{"compound": "GeGa2O4", "space_group": "Ama2", "method": "MACE-MPA-0 (machine-learned potential)", "volume per atom [Å^3/atom]": 15.5}
{"compound": "Al3Ir2Mn", "space_group": "P4/mmm", "method": "AM05", "computed E_gap [eV]": 0.00}
{"compound": "VZnGe", "space_group": "P4/nmm", "method": "DFT-r2SCAN", "phonon resistivity ρ_ph perpendicular to c at T = 300 K [μΩ cm]": 30.11, "phonon contribution to the c-axis resistivity at 300 K [μΩ cm]": 86.47, "electron-phonon interaction constant lambda": 0.496, "electron MFP at 300 K [nm]": 3.837}
{"compound": "HfSe2I2", "space_group": "C2/m", "method": "GAM", "computed E_g (direct) [eV]": 1.291}
{"compound": "GePb2SiC3Sn", "space_group": "P1", "method": "PET-OMat-S (machine-learned potential)", "arithmetic mean of the Voigt and Reuss shear moduli [GPa]": 54.91, "VRH-averaged elastic modulus E [GPa]": 135.6, "largest normal-mode wavenumber at the simulation cell's Brillouin-zone center [cm^-1]": 695.9, "alloy formation enthalpy from the Cm parent compounds GeSi3C3Sn and GePb3C3Sn [meV per atom]": -4.922, "Poisson's ratio (Voigt–Reuss–Hill average)": 0.235, "isotropic aggregate V_P [km/s]": 4.603}
{"compound": "Pb4SrSe5", "space_group": "Immm", "method": "DD-r2SCANH", "computed E_gap [eV]": 1.50}
{"compound": "CuNiHf", "space_group": "I4mm", "method": "DFT-HSE06", "computed E_gap [eV]": 0.00}
{"compound": "ordered ZnS0.8Te0.2", "space_group": "R3m", "method": "GW (G0W0 from r2SCAN)", "computed E_g (direct) [eV]": 1.414}
{"compound": "Bi3SnGaZn", "space_group": "C2", "method": "DFT-PBEsol", "volume per atom [Å^3/atom]": 33.4}
{"compound": "dimolybdenum nitride", "space_group": "Pmmn", "method": "DFT (LDA)", "formation energy per atom [eV atom⁻¹]": -0.60, "experiment": "Mo2N (I41/amd): formation enthalpy -81.9 kJ/mol, or -0.283 eV per atom (at 298 K, by combustion calorimetry)"}
{"compound": "Ni5SiAs", "space_group": "P4/mmm", "system": "uniaxial [001] strain of -0.5%", "method": "PBEsol+DMFT", "highest long-lived on-site d-electron moment in the paramagnetic (PM) phase [Bohr magnetons]": 0.062, "largest instantaneous d-electron local moment [Bohr magnetons]": 0.997, "quasiparticle mass enhancement 1/Z": 1.329}
{"compound": "MgZnSe2", "space_group": "R-3m", "system": "-2.4% biaxial strain in the (10-10) plane", "method": "DFT-HSE06", "computed E_gap [eV]": 1.13}